Calculated properties

Crystal & Symmetry & System & experiment & Theory & Remark & Result \\
\hline
15R-silicon carbide & R3m & (0001) biaxial strain, ε = +1.5% & unstrained SiC (15R, R3m): electron mass 1 m_e & PBEsol & - & CBM effective mass 0.34 m0 \\
WHfO$_{4}$ & Cmmm & - & - & PET-OMat-S (machine-learned potential) & doubtful: it relaxed to a cell whose proportions differ from the given one's by over 8% & mean atomic volume 12.6 Å3/atom \\
Ga$_{7}$AlAs$_{6}$Sb$_{2}$ & Pm & - & - & MACE-MPA-0 (machine-learned potential) & - & shear modulus (VRH average) 29.01 GPa; E$_{VRH}$ 74.32 GPa \\
ordered Ge$_{1.5}$Si$_{1.5}$N$_{4}$ & R3 & - & - & PET-OMat-S (machine-learned potential) & - & formation energy from the elements -0.54 eV/atom \\
CoPd$_{3}$ & Pm$\bar{3}$m & in the Pd$_{3}$Ir lattice & - & SevenNet-l3i5 (machine-learned potential) & - & polycrystalline longitudinal sound velocity 4.781 km/s; shear sound speed (polycrystalline) 2.349 km/s; θ$_{D}$ from elastic constants 317.0 K \\
Ti$_{2}$S$_{3}$O & Amm2 & - & - & LDA & - & Fermi-level density of states 0.072 states/eV per atom \\
AlBP2 & P-4m2 & - & - & r²SCAN & - & a-axis length 3.487 angstrom; lattice parameter c 5.211 angstrom; mass density 2.615 g/cm³; mean nearest-neighbor separation 2.120 angstrom \\
Na$_{6}$SiWO$_{8}$ & P2 & (100) biaxial strain, ε = -1% & - & r²SCAN & doubtful & hole effective mass m$_{h}$* harmonically averaged over directions 3.201 m0 \\
NaLiNb2O6 & R3 & -1% biaxial strain in the (11-20) plane & - & PET-OMat-S (machine-learned potential) & - & energy relative to the unstrained structure 1.433 meV per atom; average of the two in-plane principal stresses (tension taken as positive) -1.934 GPa \\
Mg$_{2}$SnSiO$_{6}$ & R3 & - & - & r²SCAN & - & mean atomic volume 9.9 Å3/atom \\
CrWB$_{2}$ & Amm2 & - & - & PBEsol & - & DOS within ~0.2 eV of E$_{F}$ 0.573 states/eV per atom; average Fermi velocity 4.164 10⁵ m/s \\
cadmium telluride & - & - & volume 34.01 Å³/atom (diffraction) & bond-order (force field) & - & mean atomic volume 34.1 Å3/atom \\
LaGaPb & P6$_{3}$/mmc & - & - & MACE-MPA-0 (machine-learned potential) & - & elastic modulus C$_{44}$ 25.67 GPa; ν$_{H}$ 0.370; polycrystalline longitudinal sound velocity 2.963 km/s; shear sound speed (polycrystalline) 1.346 km/s; θ$_{D}$ from elastic constants 147.7 K \\
Li$_{2}$Mg$_{4}$CoAu & R$\bar{3}$m & +1.2% [0001] uniaxial strain & - & MACE-MPA-0 (machine-learned potential) & - & energy relative to the unstrained structure 0.679 meV per atom; applied uniaxial stress (σ > 0 for tension) 1.057 GPa \\
ordered Hf$_{0.5}$Zr$_{0.5}$S$_{2}$ & - & atomically thin sheet, in-plane strain: +1.5%, biaxial & - & PBE & - & energy relative to the unstrained structure 5.096 meV per atom; average in-plane stress (tensile positive) 1.348 N/m \\
lead magnesium niobate & P$\bar{3}$m1 & - & Pb3MgNb2O9 (alloy, Pm-3m): band gap 3.41 eV (spectroscopic ellipsometry) & HSE06@PBE & - & computed lowest direct bandgap 4.113 eV \\